DFT results

DFT (PBEsol) run on ordered Sn0.5Ge0.5 (C2/m), biaxially strained by +4.5% in the (010) plane finished: cell parameter a = 6.405 Å, b = 5.148 Å, c-axis lattice parameter = 6.282 Å, volumetric mass density = 6.988 g/cm^3, average distance from each atom to its closest neighbor = 2.738 Å, distance from tin to the closest atom in its first coordination shell = 2.835 Å
PBE+U run on Ag3F8V (Cmcm) finished: volume per atom = 16.0 Å3/atom
PET-OMAD-S (machine-learned potential) run on As3B2In (P-6m2) (remark: doubtful: it includes the strain energy of another functional's geometry) finished: enthalpy of formation = 0.40 eV/atom
DFT (PBE) run on NbO6Sr2W (P4/m), under an applied pressure of 8 GPa finished: density of electronic states g(E) within roughly 0.2 eV on either side of the Fermi level = 0.242 states/eV per atom
DFT-LDA run on NaAu2Cu2P4 (P-3m1) finished: enthalpy of formation = 0.00 eV/atom
DFT (PBEsol) run on Cu2NiZn (P4/mmm) finished: cell parameter a = 3.542 Å, c-axis lattice parameter = 3.646 Å, volumetric mass density = 9.116 g/cm^3, average distance from each atom to its closest neighbor = 2.505 Å, distance from copper to the closest atom in its first coordination shell = 2.505 Å, d_max from Cu to its first coordination shell = 2.542 Å [experiment: a = 3.635, c = 3.635 Å]
DFT-LDA run on Ge3Si (P3m1), +3.6% uniaxial strain along [11-20] (remark: doubtful: the gap is so narrow that the bands may be crossed or inverted) finished: theoretical lowest direct band-gap energy E_dir = 0.074 eV
DFT (PBEsol) run on ordered CdS0.625Se0.375 (P3m1) finished: theoretical lowest direct band-gap energy E_dir = 0.588 eV
DFT (r2SCAN) run on ordered Au3Sn0.5Ge0.5 (Pmm2) finished: volume per atom = 18.4 Å3/atom
hybrid DFT (HSE06) run on BaSrTi2O6 (Amm2), +1% biaxial strain in the (010) plane finished: theoretical lowest direct band-gap energy E_dir = 3.844 eV [experiment: BaSrTi2O6 (alloy, Pm-3m): smallest direct gap = 3.96 eV (film, optical transmittance)]
DFT (PBEsol) run on CdCu2Se4Si (I-4) finished: cell parameter a = 5.610 Å, c-axis lattice parameter = 11.24 Å, volumetric mass density = 5.479 g/cm^3, average distance from each atom to its closest neighbor = 2.379 Å, distance from cadmium to the closest atom in its first coordination shell = 2.609 Å, d_max from Cd to its first coordination shell = 2.609 Å
PET-OMAD-S+D3(BJ) (machine-learned potential) run on BaCd2P2 (P-3m1), biaxially strained by -0.5% in the (11-20) plane finished: strain energy per atom = 0.477 meV atom⁻¹, average in-plane stress (tensile positive) = -0.651 GPa